Calculated properties

Co4Pt2Cu (space group #166) was studied in DFT (r2SCAN), where its electronic DOS in a window of about ±0.2 eV centered on the Fermi energy equals 0.786 states/eV per atom, its spin polarization P close to the Fermi level equals -64.28 % and its largest atomic spin magnetic moment equals 1.995 μ_B.
WCrB (space group #71) was studied in DFT (r2SCAN), where its formation enthalpy equals -0.23 eV per atom.
Substitutional chlorine on the oxygen site (Cl_O) in LaVO4 (space group #88) (6.25% Cl-doped) was studied in hybrid DFT (HSE06), where its calculated largest gap near E_F equals 3.017 eV, its calculated E_LUMO − E_HOMO equals 3.017 eV, its net spin magnetization integrated over the cell equals 1 μ_B and its largest atomic spin magnetic moment equals 0.770 μ_B. In the lab, LaVO4 (P21/c) shows an optical gap of 3.4 eV (roughly, from a Tauc plot that assumes an indirect gap, at room temperature, by diffuse reflectance, on a polycrystal).
the Ti3Ru(010) surface (space group #71) (8.9 Å slab) was studied in HSEsol, where its workfunction equals 4.74 eV.
Within optB86b-vdW, the V3Cu2(001) surface (space group #139) (20.6 Å slab) is found to have a calculated band-gap energy of 0.00 eV.
post-perovskite MgGeO3 (space group #63) was studied in r2SCAN+rVV10, where its calculated largest gap near E_F equals 3.721 eV and its calculated E_LUMO − E_HOMO equals 3.721 eV. Experiment gives MgGeO3 (Pbca) an optical gap of 5.68 eV (polycrystal, 295 K, diffuse reflectance).
An ultrathin sheet of ordered InGaSe2.5Te0.5 (space group #8) (layer number N = 1) was studied in rVV10 (remark: doubtful), where its electron affinity χ equals 5.38 eV.
Within hybrid DFT (HSE06), substitutional cadmium on the magnesium site (CdMg) (next to 1 Mg, 3 Ru and 12 Zn) in Mg3RuZn8 (space group #156) (1-in-9 replacement) is found to have an electronic DOS in a window of about ±0.4 eV centered on the Fermi energy of 0.204 states/eV per atom.
Within DFT (PBEsol), the K2PdNiH6(11-20) surface (space group #164) (11.2 Å slab) is found to have an electronic DOS in a window of about ±0.2 eV centered on the Fermi energy of 0.094 states/eV per atom.
A neutral vacancy on the silicon sublattice (VSi) (site 4 of 5) in Sn7Si5 (space group #6) (24-site supercell, μ_Si at the Si-rich limit) was studied in SevenNet-l3i5 (machine-learned potential), where its formation energy E_f equals 1.14 eV.
the Rh2Co5Ni(11-20) surface (space group #160) (3.8 Å slab) was studied in DFT (PBEsol), where its electronic DOS in a window of about ±0.2 eV centered on the Fermi energy equals 1.499 states/eV per atom, its spin polarization P close to the Fermi level equals -54.55 % and its largest atomic spin magnetic moment equals 1.992 μ_B.
the V3S4(110) surface (space group #12) (6.1 Å slab) was studied in DFT (PBEsol) (remark: not the ground state), where its calculated band-gap energy equals 0.00 eV.
Within HISS, substitutional bismuth on the platinum site (BiPt) in Sr2TiPtO6 (space group #87) (1-in-4 replacement) (remark: doubtful) is found to have a net spin magnetization integrated over the cell of 0.500 μ_B and a largest atomic spin magnetic moment of 0.104 μ_B.
A neutral vacancy on the sulfur sublattice (VS) (site 4 of 4) in ordered In1.5Ga1.5S4 (space group #44) (supercell of 28 atoms) was studied in optPBE-vdW (remark: doubtful: the average over energy may be far from the value at the Fermi level itself, and can even change the other way), where its electronic DOS in a window of about ±0.4 eV centered on the Fermi energy equals 0.206 states/eV per atom.
UCoGe (space group #62) was studied in MACE-MPA-0 (machine-learned potential), where its average volume per atom equals 17.1 Å³ per atom.
BiSb7 (space group #160) was studied in HSEsol, where its calculated band-gap energy equals 0.00 eV.